{"formula": "Rb3AsSe4", "sg": "I-43m", "xc": "vdW-DF2", "volume per atom [Å3/atom]": 37.5}
{"formula": "K2AuCuSe2", "sg": "C2/m", "xc": "r2SCAN+D3(BJ)-ATM", "formation enthalpy [eV atom⁻¹]": -0.82}
{"formula": "Mg2STe", "sg": "R3m", "xc": "PBEsol", "volume per atom [Å3/atom]": 27.6}
{"formula": "Ti3Te2Se", "sg": "R32", "xc": "optB88-vdW", "elastic modulus C44 [GPa]": 88.20, "isotropic Poisson ratio (VRH)": 0.232, "polycrystalline longitudinal sound velocity [km/s]": 5.261, "vt (polycrystal) [km/s]": 3.107, "θD from elastic constants [K]": 374.7}
{"formula": "SnTe", "sg": "P3m1", "observed": "SnTe (NaCl structure (B1), Fm-3m): formation enthalpy = -61.2 kJ/mol (298 K)", "xc": "r2SCAN+rVV10", "formation enthalpy [eV atom⁻¹]": -0.20}
{"formula": "AgPdSn2", "sg": "P4/mmm", "xc": "HSE06", "formation enthalpy [eV atom⁻¹]": -0.20}
{"formula": "CuGaSn2O6", "sg": "R3", "xc": "MACE-MPA-0 (machine-learned potential)", "remark": "without LO-TO splitting", "maximum zone-center phonon frequency (no LO-TO splitting) [cm^-1]": 568}
{"formula": "SiO2", "sg": "Ibam", "case": "-3.6% (010) biaxial strain", "observed": "unstrained SiO2 (P3221): volume = 12.54 Å³/atom (diffraction)", "xc": "rigid-ion Morse (force field)", "volume per atom [Å3/atom]": 11.5}
{"formula": "LiScSTe", "sg": "Cc", "xc": "vdW-DF3-opt1", "remark": "doubtful", "directionally averaged hole effective mass (harmonic mean) [m_e]": 2.541}
{"formula": "ordered In0.5Ga0.5N", "sg": "R-3m", "case": "+1.6% (10-10) biaxial strain", "xc": "PBEsol", "remark": "doubtful", "ε(0)": 87.9}
{"formula": "TaPt", "sg": "Pmma", "case": "uniaxial strain ∥ [001]: +2%", "xc": "r2SCAN", "volume per atom [Å3/atom]": 16.3}
{"formula": "ordered Sr3As1.5P0.5", "sg": "Cm", "xc": "HSE06", "remark": "doubtful: it relaxed to a cell whose proportions differ from the given one's by over 8%", "vt (polycrystal) [km/s]": 1.843, "θD from elastic constants [K]": 190.7}
{"formula": "Si3GeSn2", "sg": "P3m1", "xc": "PBEsol+SOC", "DOS within ~0.2 eV of EF [states/eV per atom]": 0.023}
{"formula": "ordered MgS0.25Se0.75", "sg": "Pm-3m", "case": "under 6 GPa pressure", "xc": "r2SCAN", "lattice parameter a [Å]": 5.269, "density [g cm⁻³]": 4.157, "mean NN distance [Å]": 2.635, "shortest bond length from S to its first coordination sphere [Å]": 2.635, "distance from S to its farthest first-shell neighbor [Å]": 2.635, "volume strain εV [%]": -7.109}
{"formula": "ordered CdS0.2Se0.8", "sg": "R3m", "xc": "Stillinger-Weber (force field)", "shear modulus (VRH average) [GPa]": 32.99, "polycrystalline Young's modulus (Hill) [GPa]": 82.49, "elastic modulus C11 [GPa]": 101.7, "elastic modulus C12 [GPa]": 33.40, "elastic modulus C13 [GPa]": 29.87, "elastic modulus C33 [GPa]": 105.3}
{"formula": "ordered Si0.5Ge0.5O2", "sg": "P2/c", "xc": "PBEsol", "volume per atom [Å3/atom]": 8.4}